indium chromium fluoride In3CrF6 in Pnnm, (100) facet
functional: r²SCAN+U
remark: perhaps lowered by a distortion
surface energy: 0.20 J/m^2

CaLuMn4Si4 in P4/mmm
functional: r2SCAN
E_f: -0.53 eV atom⁻¹

sodium tin sulfide NaSnS2 in R-3m
functional: r²SCAN+rVV10
E_f: -0.83 eV atom⁻¹

1212-type TlSr2CaCu2O7, (100) facet
functional: r2SCAN
surface energy: 1.04 J/m^2

Hf2ReCo3 intermetallic in P63/mmc
functional: r2SCAN
V/N: 14.4 Å^3/atom

InAsTe3 in Cm
functional: r²SCAN+rVV10
density: 6.38 g/cm3
cohesive energy per atom: 2.82 eV atom⁻¹

bismuth selenide BiSe2 in C2/m
functional: HSE06
calculated direct band gap: 1.30 eV

LiCaLaH6 in P3
functional: r2SCAN
first-stage gravimetric H2 release capacity: 0.39 %

yttrium titanium tungsten oxide Y2TiWO8 in C2
functional: r2SCAN
calculated direct band gap: 3.42 eV

Bi2HgO5 in Pbca
functional: a photovoltaic cell's simulation (drift-diffusion, with HSE06's gap and AMSET on r²SCAN's bands)
PCE under a 638 nm laser: 22.6 %
J–V curve fill factor at a laser wavelength of 638 nm: 64 %
Isc per watt of incident laser power at 638 nm: 467 mA/W
PV cell open circuit voltage under laser light (λ = 638 nm): 0.75 V

NiRh3Zn4 in P4/mmm, (103) surface, no spin
functional: r2SCAN
work function: 4.63 eV

barium manganese titanium oxide Ba2MnTiO6 in R-3m
functional: r²SCAN+U
E_f: -2.96 eV atom⁻¹

calcium iridium boride CaIr3B2 in P6/mmm, (30-31) facet
functional: r2SCAN
work function: 4.23 eV

LaMgAg intermetallic in P-62m
functional: revTPSS
density: 5.88 g/cm3
total density of states (TDOS) at EF: 1.01 per eV per atom

YPtCu intermetallic in Cmcm
functional: r2SCAN
G: 39 GPa
tensile modulus: 105 GPa

MgGeP2 in I-42d
functional: LDA
G: 32 GPa
tensile modulus: 83 GPa

titanium nitride Ti4N in C2/m
functional: r2SCAN
V/N: 14.5 Å^3/atom

GdZnGa intermetallic in P63/mmc, (10-13) facet
functional: r2SCAN
work function: 3.43 eV

lanthanum silver gallium germanide LaAg2GaGe in P4/nmm, (103) facet
functional: r2SCAN
surface energy: 1.04 J/m^2

cubic SrF2
functional: r2SCAN
G: 36 GPa
tensile modulus: 92 GPa
experiment: shear modulus 34.6 GPa (300 K, Hill average of single-crystal elastic constants), Young's modulus 89.8 GPa (260 K, Hill average of single-crystal elastic constants)

Ac2Ge2Te in R-3m
functional: r²SCAN+rVV10
K0: 58 GPa

lithium lanthanum aluminum germanide LiLaAlGe2 in P3m1
functional: r2SCAN
E_f: -0.53 eV atom⁻¹

lithium calcium iodide LiCaI3 in P21/m
functional: HSE06
calculated direct band gap: 4.77 eV

Y3CS2 in Immm
functional: r2SCAN
V/N: 19.8 Å^3/atom

lithium iron aluminum oxide Li4Fe3AlO8 in R-3m, transition: Néel
functional: HSE06 fit to orders, Monte Carlo
antiferromagnetic ordering temperature T_N by HSE06 total-energy mapping: 52 K

Sr3MgTa2O9 in P-3m1
functional: the RPA on formation and cohesion (on r²SCAN's orbitals)
RPA atomization energy per atom: 6.25 eV atom⁻¹
ACFDT-RPA formation energy: -3.306 eV atom⁻¹

TiGeO4 in I41md
functional: r2SCAN
net magnetization: 0.00 μB per atom

La3Tl in Pm-3m
functional: r2SCAN
G: 22 GPa
tensile modulus: 55 GPa

Cu4P3Se4 in P-1
functional: derived from DFT (r²SCAN)
band gap of the r2SCAN starting point for G0W0: 1.07 eV

SrIn2O4 in Fd-3m
functional: HSE06
calculated energy gap: 3.35 eV
experiment: SrIn2O4 (orthorhombic, Pnma): band gap 3.67 eV (powder, diffuse reflectance)

FeCo3Al2 intermetallic in P-3m1, (10-10) facet
functional: r2SCAN
surface energy: 2.63 J/m^2

double perovskite Sr2NiWO6 in I4/m
functional: r2SCAN
maximum magnetic moment on an individual atom: 1.66 μB
magnetisation μ0M: 0.00 T
min(E_non-FM) − EFM: -24 meV per magnetic atom
experiment: ordered moment 1.9 μB (tetragonal B-site ordered double perovskite, for Ni, 1.5 K, neutron powder diffraction)